Calculated properties

tetragonal ZnFeSb in P4/nmm, lattice fixed to that of CuFeSb
functional: DFT-PBEsol
remark: without LO-TO splitting
top zone-centre optical mode: 267 cm^-1

tetragonal Sr$_2$Ca$_2$Bi$_2$S in I4/mmm, -4.5% uniaxial deformation along [001], cell otherwise fixed
functional: DFT (r2SCAN)
remark: without LO-TO splitting
top zone-centre optical mode: 392 cm^-1

Fr2TlInCl6 in Fm-3m
functional: hybrid DFT (HSE06)
remark: without LO-TO splitting
top zone-centre optical mode: 277 cm^-1

trigonal ordered Cd$_{0.75}$Zn$_{0.25}$S$_{0.5}$Te$_{0.5}$ in P3m1, under an applied pressure of 1.5 GPa
functional: DFT-PBEsol
remark: without LO-TO splitting
top zone-centre optical mode: 313 cm^-1

hexagonal Al$_4$SiC$_4$ in P6$_3$mc, ε$_{biax}$ = -1.5% in the (0001) plane
functional: PET-OMAD-S (machine-learned potential)
remark: without LO-TO splitting
top zone-centre optical mode: 862 cm^-1

InGaAlP3 in P3m1
functional: DFT-PBEsol
remark: without LO-TO splitting
top zone-centre optical mode: 436 cm^-1

rhombohedral NaIrSSe in R3m
functional: DFT-PBEsol
remark: without LO-TO splitting
top zone-centre optical mode: 308 cm^-1

tetragonal Sr$_2$Li$_2$SSeF$_2$ in P4mm
functional: DFT-PBEsol
remark: without LO-TO splitting
top zone-centre optical mode: 445 cm^-1

monoclinic SiS$_2$ in P2$_1$/c
functional: HSE06+D3(BJ)
remark: without LO-TO splitting
top zone-centre optical mode: 620 cm^-1
experiment: SiS2 (bulk chain structure of edge-sharing tetrahedra, Ibam): highest zone-centre phonon 630 cm⁻¹ (Raman)

tetragonal Mo$_2$Si in I4/mcm
functional: PET-OMAD-S (machine-learned potential)
remark: without LO-TO splitting
top zone-centre optical mode: 477 cm^-1

orthorhombic TiV$_2$Co$_6$Sn$_3$ in Immm
functional: DFT-PBEsol
remark: without LO-TO splitting
top zone-centre optical mode: 269 cm^-1

LaAuGe2 in R-3m
functional: hybrid DFT (HSE06)
remark: without LO-TO splitting
top zone-centre optical mode: 185 cm^-1

monoclinic WMo$_2$STe$_3$Se$_2$ in Cm, ε$_{biax}$ = -1.5% in the (001) plane
functional: r²SCAN+rVV10
remark: without LO-TO splitting
top zone-centre optical mode: 383 cm^-1

scheelite-type LuVO4 in I41/a, +1% biaxial strain in the (110) plane, other dimensions held
functional: DFT-PBEsol
remark: without LO-TO splitting
top zone-centre optical mode: 818 cm^-1
experiment: unstrained LuVO4 (I41/a): highest zone-centre phonon 830 cm⁻¹ (Raman)

triclinic ordered Zn$_{0.5}$Cd$_{0.5}$GeP$_{1.5}$As$_{0.5}$ in P1
functional: MACE-MPA-0 (machine-learned potential)
remark: without LO-TO splitting
top zone-centre optical mode: 338 cm^-1

RbBaSb in P63/mmc
functional: DFT (r2SCAN)
remark: without LO-TO splitting
top zone-centre optical mode: 102 cm^-1